## monoclinic WMo₂S₆ in Cm, under uniaxial strain of +0.75% in the [010] direction
PBE+D3(BJ) results
E(ε) − E(0): 0.610 meV atom⁻¹
uniaxial normal stress (compression negative): 1.625 GPa

## BaFe2Al9 in P6/mmm, -1% biaxial strain in the (0001) plane
GGA-PBE results
remark: doubtful
DOS within ~0.4 eV of EF: 0.533 states/eV per atom

## trigonal W₃Mo₅N₈ in P3̄m1
GGA-PBE results
DOS within ~0.4 eV of EF: 0.388 states/eV per atom

## cubic CeLaCu₄ in F4̄3m
GGA-PBEsol results
DOS within ~0.2 eV of EF: 1.499 states/eV per atom
spin polarization around the Fermi energy: 8.67 %
maximum local spin moment: 0.506 μB

## bismuth telluride (Bi₂Te₃), atomically thin sheet, biaxially strained in plane by +0.75%
LDA results
remark: without LO-TO splitting
ω_max(Γ): 150 cm^-1

## GeSi5N8 in I-4, at 12 GPa
GGA-PBEsol results
lowest optical phonon frequency at Γ (imaginary shown as negative): 212.4 cm^-1
ε∞ (isotropic average): 4.802
long-wavelength refractive index n∞ averaged over polarisation directions: 2.191
birefringence n∥ − n⊥ relative to the optic axis: -0.002

## tetragonal RuCoNi in I4mm
WC results
DOS within ~0.2 eV of EF: 1.458 states/eV per atom
avg. Fermi velocity vF: 2.918 10⁵ m/s
spin polarization around the Fermi energy: -3.72 %
maximum local spin moment: 0.760 μB

## Mg2CdSe2S in Cmc21
r²SCAN results
computed minimum direct energy gap: 2.723 eV

## monoclinic Pb₄S₂TeSe in Pm
r²SCAN results
electron effective mass m*: 0.29 m_0

## ReSSe, atomically thin sheet, with the lattice vectors of WSSe
GGA-PBEsol results
remark: doubtful
work function: 4.22 eV

## rhombohedral Co₂CuAl₂ in R3̄m, -3.6% equibiaxial strain in (0001)
PET-OMat-S (machine-learned potential) results
E(ε) − E(0): 28.60 meV atom⁻¹
average in-plane stress (σxx + σyy)/2 (tensile > 0): -10.54 GPa

## tetragonal Fe₂PtPd in I4/mmm
EAM (force field) results
elastic stiffness coefficient c44: 91.54 GPa
Poisson's ratio from the Hill-averaged bulk and shear moduli: 0.369
polycrystalline longitudinal sound velocity: 4.516 km s⁻¹
speed of sound (shear waves, polycrystal): 2.055 km s⁻¹
θD from the mean sound velocity: 293.4 K

## orthorhombic CsCdI₂Br in Pmmm
r²SCAN results
computed VBM–CBM gap: 1.89 eV

## tetragonal Mo₅Co₃Pt₂ in P4/mmm
GGA-PBE results
mass per unit volume: 12.49 g cm⁻³
mean nearest-neighbour distance: 2.629 Å
cell parameter a: 2.684 Å
lattice constant c: 19.32 Å
average distance from the Mo site to its first coordination shell: 2.739 Å

## orthorhombic Pb₂BiNbO₆ in Pmm2
MACE-MPA-0 (machine-learned potential) results
remark: without LO-TO splitting
ω_max(Γ): 814 cm^-1

## tetragonal In₅P₃As₂ in I4̄m2, under uniaxial strain of +1% in the [100] direction
GGA-PBE results
computed VBM–CBM gap: 0.00 eV
lab value: In5P3As2 (alloy, F-43m): band gap = 0.93 eV (film, 4 K, photoluminescence)

## rhombohedral MoSeTe in R3m, (0001) biaxial strain, ε∥ = +2%, ε⊥ = 0
LDA results
computed minimum direct energy gap: 1.200 eV

## Zr2Se3Te in P-3m1
r2SCAN+D3(BJ) results
DOS within ~0.4 eV of EF: 0.142 states/eV per atom

## rhombohedral YScN₂ in R3̄m
rev-vdW-DF2 results
remark: doubtful: it includes the strain energy of another functional's geometry
relative energy vs. Cm ordering: -7.527 meV atom⁻¹

## trigonal SrGeTeO₆ in P312
r²SCAN results
ΔHf: -2.03 eV per atom

## trigonal Ga₆P₅As in P3m1
WC results
cell volume per atom: 21.0 Å3/atom

## monoclinic Ta₂WMo₂ in C2/m, +1% equibiaxial strain in (001)
GGA-PBEsol results
cell volume per atom: 16.4 Å3/atom

## cubic Na₆CdI₈ in Fm3̄m
r2SCAN+D3(BJ) results
bulk modulus B0: 16 GPa

## tetragonal niobium pentoxide (Nb₂O₅) in I4/mmm
LDA results
computed minimum direct energy gap: 0.961 eV
lab value: Nb2O5 (orthorhombic T-phase, Pbam): band gap = 3.42 eV (powder, UV-vis spectroscopy)

## orthorhombic SrCa₃Zn₂As₄ in Amm2
r²SCAN results
ΔHf: -1.00 eV per atom

## kappa-alumina, -1.2% equibiaxial strain in (010)
GGA-PBE results
cell volume per atom: 9.1 Å3/atom
lab value: unstrained Al2O3 (Pna21): volume = 9.03 Å³/atom (diffraction)

## rhombohedral ScAlN₂ in R3̄m
r²SCAN results
computed VBM–CBM gap: 0.93 eV

## trigonal Cd₂Mg₆S₅Se₃ in P3m1, -1.5% equibiaxial strain in (0001)
GGA-PBEsol results
electron effective mass m*: 0.21 m_0

## Cd3ZnSe4 in Cm, -1% biaxial strain in the (010) plane
GGA-PBEsol results
cell parameter a: 15.49 Å
lattice parameter b: 4.262 Å
lattice constant c: 7.246 Å
mass per unit volume: 5.636 g cm⁻³
mean nearest-neighbour distance: 2.532 Å
distance from cadmium to the closest atom in its first coordination shell: 2.594 Å

## trigonal W₂S₃Se in P3m1, +0.5% equibiaxial strain in (0001)
PBE+D3(BJ) results
strain perpendicular to the (0001) plane: -0.165 %

## orthorhombic CrNbS₄ in Cmmm, without spin polarization
revPBE results
cell volume per atom: 18.8 Å3/atom

## orthorhombic BaCaTi₂O₆ in Pmm2, under uniaxial strain of +4.5% in the [010] direction, other dimensions fixed
r²SCAN results
remark: doubtful
E(ε) − E(0): 19.76 meV atom⁻¹